Calculated properties

[DFT (r2SCAN)] FePtPd₂ (Fm-3m): volume = 14.8 Å3/atom
[r2SCAN+rVV10] 2H-chromium diselenide: volume = 19.0 Å3/atom
[DFT (LDA)] Ag₆InSn (Pmm2): volume = 18.0 Å3/atom
[DFT-PBEsol] ordered ZnSe₀.₅Te₀.₅ (P-4m2), +0.5% biaxial strain in the (100) plane: volume = 25.2 Å3/atom
[DFT-PBE] titanium dioxide (anatase), -0.75% uniaxial strain along [001]: volume = 11.7 Å3/atom; vs lab value: unstrained TiO2 (I41/amd): volume 11.36 Å³/atom (diffraction)
[PBE+D3+U] CuSbCl₂I₂ (P3m1), at 1 GPa: volume = 27.5 Å3/atom
[PET-OMat-S (machine-learned potential)] MgZn₂O₃ (Cm), -1% biaxial strain in the (001) plane: volume = 12.2 Å3/atom
[DFT-PBE] hafnium carbide (P6₃/mmc): volume = 14.9 Å3/atom
[DFT-PBE] Pb₃Ge₃Si₄ (Imm2): volume = 27.4 Å3/atom
[DFT-PBEsol] AuCu₃ (P-6m2): volume = 13.4 Å3/atom; vs lab value: AuCu3 (Pm-3m): volume 13.08 Å³/atom (diffraction)
[DFT-PBEsol] TaPbSe2 (P-6m2), -3% uniaxial strain along [11-20]: volume = 23.2 Å3/atom; vs lab value: unstrained TaPbSe2 (P-6m2): volume 23.96 Å³/atom (diffraction)
[DFT-PBEsol] CuBiO₂ (Immm): volume = 16.3 Å3/atom